DFT results

Q: What does r²SCAN give for LaMnSi in #129?
A: The modulus of rigidity (G) is 41 GPa and the tensile modulus is 100 GPa.

Q: What does r²SCAN give for Er2(SeO3)3 in #2?
A: The modulus of rigidity (G) is 28 GPa and the tensile modulus is 71 GPa.

Q: What does r2SCAN+rVV10 give for corundum-type Ti2O3 in R-3c?
A: The modulus of rigidity (G) is 97 GPa and the tensile modulus is 255 GPa.
Measurements on it find a shear modulus of 93.92 GPa (α-Al2O3 type, 300 K, Hill average of single-crystal constants, ultrasonic pulse).

Task: estimate the r²SCAN result for Lu2O3 in Pnma.
Answer: modulus of rigidity (G) 68 GPa and tensile modulus 180 GPa
When Lu2O3 (Ia-3) is measured, the Young's modulus is 178 GPa (ceramic). When Lu2O3 (Mn2O3 type, Ia-3) is measured, the shear modulus is 69.31 GPa (polycrystal, 293 K, 96% dense, resonance).

Q: What does r²SCAN give for Ca3AlN3 in P63/m?
A: The modulus of rigidity (G) is 54 GPa and the tensile modulus is 133 GPa.

Task: estimate the r²SCAN result for CuBC4N4 in P-43m.
Answer: modulus of rigidity (G) 7 GPa and tensile modulus 21 GPa

Q: What does r2SCAN+rVV10 give for CrSnSe3 in #148?
A: The modulus of rigidity (G) is 18 GPa and the tensile modulus is 48 GPa.

Task: estimate the LDA result for Hf2Ni in #140.
Answer: modulus of rigidity (G) 22 GPa and tensile modulus 64 GPa

Q: What does r²SCAN give for Ho2Pd2In in #127?
A: The modulus of rigidity (G) is 36 GPa and the tensile modulus is 96 GPa.

Q: What does r2SCAN+rVV10 give for InSn2Bi in #122?
A: The modulus of rigidity (G) is 16 GPa and the tensile modulus is 43 GPa.

Task: estimate the r2SCAN+U result for Rb2NaCeF6 in Fm-3m.
Answer: modulus of rigidity (G) 16 GPa and tensile modulus 43 GPa

Task: estimate the r²SCAN result for Sc4SnTe4 in #12.
Answer: modulus of rigidity (G) 30 GPa and tensile modulus 74 GPa

Q: What does r²SCAN give for CaAgF3 in #161?
A: The modulus of rigidity (G) is 17 GPa and the tensile modulus is 46 GPa.

Task: estimate the r²SCAN result for Nd2CoRuSi2 in #115.
Answer: modulus of rigidity (G) 51 GPa and tensile modulus 127 GPa

Task: estimate the r²SCAN result for Ta2W5 in #166.
Answer: modulus of rigidity (G) 125 GPa and tensile modulus 328 GPa

Q: What does r²SCAN give for SrTiO3 in #148?
A: The modulus of rigidity (G) is 54 GPa and the tensile modulus is 143 GPa.
Measurements on SrTiO3 (Pm-3m) find a Young's modulus of 285 GPa. Measurements on SrTiO3 (cubic perovskite, Pm-3m) find a shear modulus of 117 GPa.

Task: estimate the r²SCAN result for Ti4Sb3 in #220.
Answer: modulus of rigidity (G) 63 GPa and tensile modulus 158 GPa

Task: estimate the r²SCAN result for Pr2BeSb4 in P-4m2.
Answer: modulus of rigidity (G) 34 GPa and tensile modulus 87 GPa

Task: estimate the r²SCAN result for K2Ca2IrO6 in #12.
Answer: modulus of rigidity (G) 33 GPa and tensile modulus 84 GPa

Task: estimate the r²SCAN result for YMg4Ga2 in Cmmm.
Answer: modulus of rigidity (G) 33 GPa and tensile modulus 83 GPa

Task: estimate the r²SCAN result for TiGe53 in F-43m.
Answer: modulus of rigidity (G) 49 GPa and tensile modulus 120 GPa

Q: What does r²SCAN give for KPt3Si in P4mm?
A: The modulus of rigidity (G) is 52 GPa and the tensile modulus is 139 GPa.

Q: What does r²SCAN give for CuInW2O8 in #15?
A: The modulus of rigidity (G) is 53 GPa and the tensile modulus is 140 GPa.

Task: estimate the r²SCAN result for ZnGaON in #26.
Answer: modulus of rigidity (G) 72 GPa and tensile modulus 189 GPa